Simulation summary

When AlGa2In3Te6 (Cm, #8) is calculated with PET-OMat-S (machine-learned potential), the V/N is 28.7 Å³/atom. When ordered Zr0.5Ti0.5O2 (I-4m2, #119) is calculated with r2SCAN meta-GGA, the V/N is 12.9 Å³/atom. We ran r2SCAN meta-GGA on C4Nb2TaW (R3m, #160) and found that its V/N is 11.0 Å³/atom. We ran r2SCAN meta-GGA on O6Sc2SnSr (R3, #146) and found that its V/N is 12.8 Å³/atom. We ran SevenNet-l3i5 (machine-learned potential) on Mn2Ni9Pt (Cmmm, #65) and found that its V/N is 11.4 Å³/atom. We ran OFR2 on Cl6KMgSb (P312, #149) and found that its V/N is 28.2 Å³/atom. When Rh5V4 (I4/mmm, #139) is calculated with PET-OMat-S (machine-learned potential), the V/N is 13.9 Å³/atom. We ran GGA-PBEsol on CaSc4Ga5 (P4/mmm) and found that its V/N is 19.1 Å³/atom. When Sb2Se2Te (Cm, #8) is calculated with rev-vdW-DF2, the V/N is 28.9 Å³/atom. When Sb2Se2Te (R3m) is measured, the volume is 28.79 Å³/atom (diffraction). When KNaAuAsO4 (I-4) is calculated with optB86b-vdW, the V/N is 15.3 Å³/atom. We ran EAM (force field) on Cu3Al2 (R-3m) and found that its V/N is 13.1 Å³/atom. When AgBaCdGe2 (F222, #22) is calculated with PET-OMAD-S (machine-learned potential), the V/N is 23.0 Å³/atom.